iron cobalt boride Fe₃CoB₄ [Imm2, #44], under uniaxial strain of +0.5% in the [100] direction
functional: PBE
volume: 8 Å³/atom

Ta [Im3̄m, #229]
functional: PBEsol
lattice constant a: 3.281 Å
density: 17.02 g/cm³
mean distance to the nearest neighbour: 2.841 Å
shortest distance from Ta to its first shell of neighbours: 2.841 Å
longest distance from Ta to its first shell of neighbours: 2.841 Å
lab value: a = 3.3 Å (bcc, bulk), density 16600 kg/m³ (at STP)

intermetallic TiW₂AlCo₈ [P3m1, #156]
functional: rev-vdW-DF2
magnetic moment: 0.2 μB/atom

VSi2 [I4/mmm], on the lattice of MoSi2
functional: PET-OMat-S (machine-learned potential)
remark: without LO-TO splitting
highest zone-center phonon: 363 cm-1

Ba2TiSnO6 [P4/mmm], -2.25% biaxial strain in the (110) plane
functional: PBE0
calculated smallest direct gap: 4.100 eV

ordered SnS₁.₅Se₀.₅, two-dimensional crystal
functional: LDA
calculated smallest direct gap: 0.902 eV

palladium cobalt selenide PdCoSe₂ [R3̄m, #166], (0001)-plane biaxial strain: +2.4%, cell clamped out of plane
functional: PBEsol
density of states within about 0.2 eV of the Fermi level: 0.949 states/eV per atom
mean Fermi velocity: 2.247 10⁵ m/s
energy relative to the unstrained cell: 10.01 meV/atom
mean in-plane stress, positive in tension: 3.581 GPa

indium aluminum arsenide InAl₅As₆ [Cm, #8], lattice parameters set to InAl₅P₆ values
functional: HSE06@PBE
calculated band gap: 2.1 eV

indium vanadium telluride InVTe₄ [P2/m, #10]
functional: LDA
remark: doubtful: it includes the strain energy of another functional's geometry
formation energy: -0.2 eV/atom

CuCrO2 [C2/m], at 20 GPa
functional: RPBE
magnetic moment: 0.0 μB/atom

titanium niobium nitride Ti₄NbN₅ [C2/m, #12], under uniaxial strain of -2% in the [100] direction
functional: r²SCAN
density of states within about 0.2 eV of the Fermi level: 0.418 states/eV per atom

rutile SnO2 [P42/mnm], +1.5% biaxial strain in the (110) plane
functional: LDA
electron effective mass: 0.16 m_e
lab value: unstrained SnO2 (P42/mnm): electron mass 0.3 m_e (density-of-states)

high quartz (SiO₂), +1% (0001) biaxial strain
functional: PBEsol
strain normal to the (0001) plane: -1.215 %

titanium vanadium oxide TiV₃O₈ [Cm, #8]
functional: r²SCAN
lattice constant a: 12.03 Å
lattice constant b: 3.708 Å
lattice constant c: 6.435 Å
density: 3.973 g/cm³
mean distance to the nearest neighbour: 1.816 Å
β of the conventional cell: 106.8 °

tetragonal CsPb₂Cl₅
functional: PBE
volume: 30 Å³/atom
lab value: volume 30.19 Å³/atom (223 K, diffraction)

PdPt2Te3 [Cmc21], +2% biaxial strain in the (001) plane
functional: PET-OMat-S (machine-learned potential)
volume: 23 Å³/atom

intermetallic Ni₂In₂Bi [P3m1, #156]
functional: PBE
volume: 20 Å³/atom

Mg₂FeRhNi₄C₂ [I4/mmm, #139]
functional: PBEsol
volume: 11 Å³/atom

19H-SiC [P3m1, #156], +2.25% (112̄0) biaxial strain
functional: PBEsol
electron effective mass: 0.41 m_e
lab value: unstrained SiC (α, wurtzite, P63mc): electron mass 0.6 m_e

HfCo2 [Fd-3m]
functional: PBEsol
volume: 13 Å³/atom
lab value: volume 13.68 Å³/atom (diffraction)

D023 ZrAl3 [I4/mmm], at 15 GPa
functional: PBEsol
density of states within about 0.2 eV of the Fermi level: 0.251 states/eV per atom

half-Heusler LuPtBi
functional: PET-OMat-S (machine-learned potential)
bulk modulus: 95 GPa

strontium lead silicide SrPb₂Si₂ [P3̄m1, #164]
functional: MACE-MPA-0 (machine-learned potential)
lowest optical phonon at the zone centre (negative if imaginary): 57.33 cm⁻¹

InS [Pnma]
functional: PBEsol+D3(BJ)
density of states within about 0.2 eV of the Fermi level: 0.220 states/eV per atom